Calculated properties

K3Np3SnS8 [R-3m] by r2SCAN+rVV10 → μ_0M 0.31 T, spin polarisation P(E_F) 69 %
Ca2GaMoO6 [P2_1/c] by r2SCAN+U → μ_0M 0.10 T
Co2VGa [P4/mmm] by r²SCAN → μ_0M 0.53 T, spin polarisation P(E_F) 81 % [measured: Co2VGa (L2_1 cubic full Heusler, Fm-3m): saturation moment per atom = 0.4825 μB (0 K, vibrating sample magnetometry)]
Rh2FeSi [Cmcm] by r²SCAN → μ_0M 0.89 T, spin polarisation P(E_F) -33 %
Rb2CrI2Cl2 [Cmce] by r2SCAN+U+rVV10 → μ_0M 0.20 T
Li2AgMnBr6 [P1] by r2SCAN+U+rVV10 → μ_0M 0.19 T, spin polarisation P(E_F) 100 %
BaNb5O13 [Pbcm] by r²SCAN → μ_0M 0.045 T, spin polarisation P(E_F) 66 %
Mn5Si3O12 [I4_1/a] by r2SCAN+U → μ_0M 1.29 T
Sr2PtScO6 [Fm-3m] by r²SCAN → μ_0M 0.087 T, spin polarisation P(E_F) -45 %
Sc14ZrIn [Amm2] by r²SCAN → μ_0M 0.036 T, spin polarisation P(E_F) -6 %
ScVSi [P4/nmm] by r²SCAN → μ_0M 0.14 T, spin polarisation P(E_F) 27 %
Na3BeO3 [P2_1/c] by r²SCAN → μ_0M 0.15 T
VWPd6 [P-6m2] by r²SCAN → μ_0M 0.14 T, spin polarisation P(E_F) 11 %
Rb2ZnU2S6 [C2/m] by r2SCAN+rVV10 → μ_0M 0.15 T, spin polarisation P(E_F) 100 %
Fr3VCl6·4H2O [Immm] by r2SCAN+U → μ_0M 0.050 T
Li2BiMnS4 [P2/m] by r²SCAN → μ_0M 0.31 T, spin polarisation P(E_F) 96 %
Na3NpV2Se6 [C2/m] by r²SCAN → μ_0M 0.34 T, spin polarisation P(E_F) 100 %
C16H12Cl2CoN8 [P-1] by r2SCAN+rVV10 → μ_0M 0.081 T
CuCoSe4 [P2_1/c] by r²SCAN → μ_0M 0.039 T, spin polarisation P(E_F) 62 %
La2FeAl [Cm] by r²SCAN → μ_0M 0.14 T, spin polarisation P(E_F) 29 %
Y2ScCu2 [P4/mbm] by r²SCAN → μ_0M 0.18 T, spin polarisation P(E_F) 13 %
NbMnSn4 [P6222] by r²SCAN → μ_0M 0.30 T, spin polarisation P(E_F) -14 %
NaPb2MnCl8 [P2/m] by r2SCAN+U+rVV10 → μ_0M 0.14 T, spin polarisation P(E_F) 94 %
Ag2MnHCl6 [Pnnm] by r2SCAN+U → μ_0M 0.21 T
CrFeB2 [Pmc21] by r²SCAN → μ_0M 1.25 T, spin polarisation P(E_F) 18 %
Cs3AgMn2Br9 [P-3m1] by r2SCAN+U+rVV10 → μ_0M 0.23 T, spin polarisation P(E_F) 100 %
Ce3Cd2As6 [P-1] by r²SCAN → μ_0M 0.13 T, spin polarisation P(E_F) 49 %
CsRbNpS3 [C2/c] by r2SCAN+rVV10 → μ_0M 0.16 T
Cr2Pt9Ge [P4/mmm] by r²SCAN → μ_0M 0.41 T, spin polarisation P(E_F) 39 %
Co3Pt2Ga8 [Cmmm] by r²SCAN → μ_0M 0.002 T, spin polarisation P(E_F) -16 %
LiCeO2 [P2_1/c] by r2SCAN+U → μ_0M 0.23 T
FeNi12Pt3 [P4/mmm] by r²SCAN → μ_0M 0.85 T, spin polarisation P(E_F) -70 %